Computed values

r2SCAN predicts that KBaMn₂O₅ (space group Immm) has a highest magnetic moment on any atom of 2.75 μ_B, a magnetic polarization J of 0.00 T and a lowest energy among non-FM spin configurations, referenced to FM of -90 meV per magnetic atom.
In experiments on SeO2 (downeyite, P42/mbc), the density is 4.15 g/cm³. r2SCAN+rVV10 gives beta-selenious anhydride a density of 4.41 g/cm3 and a cohesive energy of the solid of 3.55 eV per atom.
Measurements on ScNbO4 (P2/c) find an optical gap of 4.8 eV (from a fit with excitons, not a Tauc plot, at room temperature, by diffuse reflectance, on a powder). HSE06 predicts that scandium orthoniobate (space group I4̄m2) has a calculated band-gap energy of 3.48 eV.
PBE predicts that Rh₂Pd₂PtIn₆ (space group P4/mmm) has a bulk modulus K of 117 GPa.
PBE predicts that HfIrAu (space group P6₃/mmc) has a total magnetic moment per atom of 0.00 Bohr magnetons per atom.
r2SCAN gives half-Heusler TiPtSn a density of 10.14 g/cm3, a decomposition energy ΔEd (compound minus competing phases) of -259 meV atom⁻¹ and a cohesive energy of the solid of 5.48 eV per atom.
HSEsol predicts that Cs₂KI₃ (space group C2/m) has an average volume per atom of 51.8 Å³ per atom.
HSE06 predicts that Fe3O2(BO3) (space group P2/m) has a bandgap calculated with the HSE06 hybrid functional of 1.06 eV.
r2SCAN gives Rb₂AgIrBr₆ (space group Fm3̄m) a total magnetic moment per atom of 0.00 Bohr magnetons per atom.
r2SCAN gives SrZnSbF (space group P4/nmm) an electronic dielectric permittivity εel (r2SCAN meta-GGA) of 8.16.
r2SCAN predicts that ThMnSbN (space group P4/nmm) has a density of 8.23 g/cm3, a decomposition energy ΔEd (compound minus competing phases) of -103 meV atom⁻¹ and a cohesive energy of the solid of 5.39 eV per atom.
r2SCAN+U+rVV10 predicts that manganese(III) orthophosphate (space group P2₁/c) has a heat of formation of -2.32 eV per atom.
DD-r2SCANH with spin-orbit coupling predicts that KNbW₂Se₆ (space group P6̄2m) has a calculated band-gap energy of 1.48 eV.
Experimentally, CsFeS2 (Immm) has a density of 3.64 g/cm³ (X-ray density, X-ray diffraction). PBE gives CsFeS₂ (space group I4̄2d) a density of 3.65 g/cm3, a decomposition energy ΔEd (compound minus competing phases) of 102 meV atom⁻¹ and a cohesive energy of the solid of 3.74 eV per atom.
r2SCAN gives scheelite-type CaZnF₄ a density of 3.97 g/cm3, a decomposition energy ΔEd (compound minus competing phases) of 13 meV atom⁻¹ and a cohesive energy of the solid of 4.56 eV per atom.
r2SCAN predicts that B2 AuZn (space group Pm3̄m) has a density of 13.96 g/cm3, a decomposition energy ΔEd (compound minus competing phases) of 10 meV atom⁻¹, a cohesive energy of the solid of 2.67 eV per atom and a N(EF) of 0.23 per eV per atom.